First-principles data

SnSSe (P2/m, monoclinic), two-dimensional crystal, thickness of 3 layers
functional: PBE+D3(BJ)
electron affinity (EA): 5.29 eV

(11-20)-oriented alpha-lithium aluminate surface, slab thickness = 11.2 Å
functional: DFT-r2SCAN
electron affinity (EA): 1.79 eV

GeSb2SeTe3 (R3m, rhombohedral), two-dimensional crystal, 1L
functional: r2SCAN+rVV10
remark: doubtful
electron affinity (EA): 4.25 eV

(001)-oriented tin disulfide surface (Fd-3m, cubic), slab thickness = 5.3 Å
functional: DFT-PBE
electron affinity (EA): 4.81 eV
experimental value: SnS2 (2H polytype, hexagonal layered, P-3m1): electron affinity = 4.16 eV (single crystal, (001) face, 300 K, IPES and XPS secondary electron cut-off)

1T-tin diselenide (P-3m1, trigonal), two-dimensional crystal, thickness of 2 layers
functional: PBE+D3(BJ)
electron affinity (EA): 5.28 eV
experimental value: SnSe2 (P-3m1): electron affinity = 5.18 eV (n-type)

(11-20)-oriented Al2CS surface (P3m1, trigonal), slab thickness = 8.6 Å
functional: DFT-PBE
electron affinity (EA): 3.34 eV

Ga4AlAs4Sb (Cm), (010) surface, 6.1 Å film
functional: DFT-PBEsol
electron affinity (EA): 4.89 eV

cesium selenide (Cs2Se3) (Cmc21, orthorhombic), (100) surface, slab thickness = 12.2 Å
functional: PBE0@PBE
electron affinity (EA): 2.95 eV

(11-20)-oriented MgCd2SeTe2 surface (P3m1, trigonal), slab thickness = 4.5 Å
functional: DFT-PBE
electron affinity (EA): 3.43 eV

Cu2SnS3 (Cc), (010) surface, 17.1 Å film
functional: SCAN
electron affinity (EA): 4.94 eV

K4PtPd (R-3m), (11-20) surface, 5.4 Å film
functional: vdW-DF
electron affinity (EA): 1.14 eV

rhombohedral Al4C3 (R-3m), (11-20) surface, 8.3 Å film
functional: HSE06+D3(BJ)
electron affinity (EA): 3.54 eV